[GGA-PBEsol] scandium aluminum nitride (ScAlN2) in P4/mmm, No. 123, (110) surface plane, d_slab = 6.4 Å: E_vac − E_CBM = 2.35 eV
[GGA-PBEsol] wurtzite GaP in P63mc, (10-10) surface, 6.6 Å film: E_vac − E_CBM = 3.89 eV [measured: GaP (cubic, F-43m): electron affinity 4 eV]
[GGA-PBE] B6N3AsP2 in P31m, No. 157, (10-10) surface plane, d_slab = 13.0 Å: E_vac − E_CBM = 3.98 eV
[HSE06@PBE] YTeCl in P63mc, No. 186, (11-20) surface plane, d_slab = 6.4 Å: E_vac − E_CBM = 2.83 eV
[LDA] boron monoarsenide in P63/mmc, No. 194, nanosheet, 2-layer: E_vac − E_CBM = 4.98 eV
[LDA] Bi2Sb2S3Te3, nanosheet: E_vac − E_CBM = 4.92 eV
[HSE06@PBE] SnSSe in Imma, (110) surface, 5.3 Å film: E_vac − E_CBM = 4.49 eV
[r²SCAN] Sn2SSe in Pmc21, No. 26, nanosheet, 3-layer (remark: doubtful): E_vac − E_CBM = 3.62 eV
[optB86b-vdW+U] zinc tin trioxide in C2/m, No. 12, (001) surface plane, d_slab = 12.0 Å: E_vac − E_CBM = 6.30 eV
[GGA-PBEsol] LiBaGaP2 in I-4m2, (100) surface, 4.0 Å film: E_vac − E_CBM = 2.67 eV
[GGA-PBE] stannous sulfide in Pnma, No. 62, (010) surface plane, d_slab = 8.1 Å: E_vac − E_CBM = 3.99 eV [measured: SnS (Pnma): electron affinity 3.65 eV (single crystal, 300 K, XPS and IPES)]
[r²SCAN] alpha-calcium dihydride, (010) surface plane, d_slab = 8.9 Å: E_vac − E_CBM = 0.93 eV
[LDA] MgCdZn2Te4 in Cm, (010) surface, 4.4 Å film: E_vac − E_CBM = 3.17 eV
[r²SCAN+D4] sodium sulfhydrate in P21/m, No. 11, (100) surface plane, d_slab = 11.3 Å: E_vac − E_CBM = 1.51 eV
[GGA-PBE] potassium platinum hydride (K2PtH4) in I4/mmm, No. 139, (100) surface plane, d_slab = 11.3 Å: E_vac − E_CBM = 2.06 eV
[HSE06@PBE] Al2Ga2P3As in Cm, No. 8, (010) surface plane, d_slab = 7.8 Å: E_vac − E_CBM = 3.62 eV
[GGA-PBEsol] zinc monosulfide in P42/mnm, No. 136, (001) surface plane, d_slab = 15.2 Å: E_vac − E_CBM = 3.67 eV [measured: ZnS (zincblende, F-43m): electron affinity 3.9 eV]
[LDA] B2AsSb in R3m, (11-20) surface, 8.9 Å film: E_vac − E_CBM = 4.80 eV
[LAK] iridium sesquiselenide in Pbcn, No. 60, (010) surface plane, d_slab = 12.6 Å: E_vac − E_CBM = 5.03 eV
[GGA-PBEsol] zinc tungsten oxide in P2/c, No. 13, (001) surface plane, d_slab = 10.0 Å: E_vac − E_CBM = 4.75 eV
[PW91] SnGe2SeTe2 in P3m1, No. 156, (11-20) surface plane, d_slab = 6.3 Å: E_vac − E_CBM = 4.29 eV
[GGA-PBEsol] Si3C in R3m, No. 160, (11-20) surface plane, d_slab = 3.4 Å: E_vac − E_CBM = 4.18 eV
[GGA-PBE] lutetium indium oxide (LuInO3) in C2/m, No. 12, (100) surface plane, d_slab = 17.5 Å: E_vac − E_CBM = 4.20 eV
[rev-vdW-DF2] alpha-GeSe in Pnma, sheet, 3 layers: E_vac − E_CBM = 3.85 eV [measured: GeSe (Pnma): electron affinity 4.27 eV (ionisation energy less the band gap)]